Simulation summary

| Formula | Space group | Case | Theory | Result | observed |
|---|---|---|---|---|---|
| NbHfPb2O6 | P4/mmm | +0.5% [001] uniaxial strain | PBEsol | a-axis length 4.074 angstrom; c-axis length 8.210 angstrom; mass per unit volume 9.529 g/cm^3; avg. NN distance rNN 2.199 angstrom; minimum first-shell coordination distance d_min of O 2.014 angstrom; longest O–neighbour distance in the first coordination sphere 2.091 angstrom | - |
| W2MoO9 | Cmmm | -1% biaxial strain in the (010) plane | PBE | a-axis length 7.385 angstrom; cell length b 12.93 angstrom; c-axis length 3.791 angstrom; mass per unit volume 5.573 g/cm^3; avg. NN distance rNN 1.903 angstrom; minimum first-shell coordination distance d_min of W 1.896 angstrom | - |
| shandite-type Pb2Rh3Se2 | - | at 4 gigapascals | PBEsol | a-axis length 5.656 angstrom; c-axis length 14.20 angstrom; mass per unit volume 11.16 g/cm^3; avg. NN distance rNN 2.533 angstrom; minimum first-shell coordination distance d_min of Rh 2.405 angstrom; longest Rh–neighbour distance in the first coordination sphere 2.405 angstrom | Pb2Rh3Se2 (R-3m) at ambient pressure: a = 5.724 Å (X-ray diffraction), density 10.63 g/cm³ (directly measured, not X-ray) |
| HgCdTe2 | P-4m2 | - | PBEsol | a-axis length 4.604 angstrom; c-axis length 6.496 angstrom; mass per unit volume 6.853 g/cm^3; avg. NN distance rNN 2.815 angstrom; minimum first-shell coordination distance d_min of Hg 2.821 angstrom; longest Hg–neighbour distance in the first coordination sphere 2.821 angstrom | - |
| Na2ZnVF7 | Imma | - | PBE+U | a-axis length 7.374 angstrom; cell length b 10.57 angstrom; c-axis length 7.625 angstrom | - |
| Mg10ZnPb | P-62m | +0.75% biaxial strain in the (0001) plane | PBEsol | a-axis length 5.537 angstrom; c-axis length 10.06 angstrom; mass per unit volume 3.207 g/cm^3; avg. NN distance rNN 3.063 angstrom; minimum first-shell coordination distance d_min of Zn 3.013 angstrom; longest Zn–neighbour distance in the first coordination sphere 3.197 angstrom | - |
| ZrGeO4 | Pmn21 | (100) biaxial strain, ε = +1.5% | r2SCAN | a-axis length 3.064 angstrom; cell length b 9.473 angstrom; c-axis length 4.682 angstrom; mass per unit volume 5.568 g/cm^3; avg. NN distance rNN 1.958 angstrom; minimum first-shell coordination distance d_min of Zr 2.047 angstrom | - |
| BiLiS2 | P4/mmm | (001) biaxial strain, ε = +1.5% | PBE | a-axis length 4.066 angstrom; c-axis length 5.429 angstrom; mass per unit volume 5.182 g/cm^3; avg. NN distance rNN 2.714 angstrom; minimum first-shell coordination distance d_min of S 2.714 angstrom; longest S–neighbour distance in the first coordination sphere 2.875 angstrom | - |
| Nb2TaHfN4 | Pmm2 | (001) biaxial strain, ε = -1% | LDA | a-axis length 2.945 angstrom; cell length b 5.411 angstrom; c-axis length 5.192 angstrom; mass per unit volume 12.07 g/cm^3; avg. NN distance rNN 2.170 angstrom; minimum first-shell coordination distance d_min of Nb 2.174 angstrom | - |
| SbMnO3 | I4mm | - | rev-vdW-DF2 | a-axis length 5.160 angstrom; c-axis length 9.257 angstrom; mass per unit volume 6.057 g/cm^3; avg. NN distance rNN 1.985 angstrom | - |
| SbVSe4 | P-6m2 | non-spin-polarized | PBE+D3(BJ) | a-axis length 3.465 angstrom; c-axis length 12.64 angstrom; mass per unit volume 6.175 g/cm^3; avg. NN distance rNN 2.645 angstrom | - |
| Ni2GeSi | Pmn21 | - | PBE | a-axis length 3.393 angstrom; cell length b 5.331 angstrom; c-axis length 5.737 angstrom; mass per unit volume 6.979 g/cm^3; avg. NN distance rNN 2.322 angstrom; minimum first-shell coordination distance d_min of Si 2.279 angstrom | - |